Task: estimate the HSE06 result for CrC7O5NHF2 in P-1.
Answer: calculated minimum direct band gap 4.61 eV

Q: What does HSE06 give for LiCa$_3$SbO$_6$ in R-3c, No. 167?
A: The calculated minimum direct band gap is 5.81 eV and the calculated band gap including spin-orbit coupling is 5.48 eV.

Q: What does HSEsol give for ordered Mg$_{0.5}$Zn$_{0.5}$BeTe$_2$ in I-4, No. 82?
A: The calculated minimum direct band gap is 2.71 eV, the crystal density is 4.96 g cm⁻³ and the decomposition energy (negative if stable) is 31 meV per atom.

Q: What does r2SCANh give for VMoO$_5$ in Pnma, No. 62?
A: The calculated minimum direct band gap is 1.61 eV, the crystal density is 4.08 g cm⁻³ and the decomposition energy (negative if stable) is 52 meV per atom.
As measured, VMoO5 (P4/n) has an optical gap of 0.9 eV (direct allowed plot, lower of two edges, photoacoustic spectroscopy).

Q: What does HSE06 give for P$_2$O$_3$ in P2$_1$/c, No. 14?
A: The calculated minimum direct band gap is 5.19 eV.

Task: estimate the HSE06 result for SrCaAgIO$_6$ in Pc, No. 7.
Answer: calculated minimum direct band gap 2.84 eV, calculated band gap including spin-orbit coupling 2.82 eV, crystal density 5.47 g cm⁻³ and decomposition energy (negative if stable) 2 meV per atom

Task: estimate the HSE06 result for Mn5Ge4O18 in C2/m.
Answer: calculated minimum direct band gap 3.01 eV

Task: estimate the HSE06 result for CaMg2AlN3 in P63mc.
Answer: calculated minimum direct band gap 2.80 eV
In the lab, CaMg2AlN3 (hexagonal layered, split Al site, P63/mmc) shows a band gap of 3.54 eV (powder, 300 K, diffuse reflection spectroscopy).

Q: What does r²SCAN give for rutile-type ZrO$_2$ in P4$_2$/mnm, No. 136?
A: The calculated minimum direct band gap is 4.12 eV.
When ZrO2 (monoclinic, P21/c) is measured, the smallest direct gap is 5.3 eV (electron energy loss spectroscopy).

Task: estimate the r2SCAN+rVV10 result for Be$_2$GaAlSbAsTe$_2$ in R3m, No. 160.
Answer: calculated minimum direct band gap 1.26 eV

Q: What does HSE06 give for Be3SiO in C2/c?
A: The calculated minimum direct band gap is 0.11 eV.

Q: What does HSE06 give for BaCuScS$_3$ in Cmcm, No. 63?
A: The calculated minimum direct band gap is 2.00 eV and the calculated band gap including spin-orbit coupling is 1.76 eV.
As measured, BaCuScS3 (Cmcm) has an optical gap of 2.06 eV (at an unstated temperature, by diffuse reflectance, on a powder).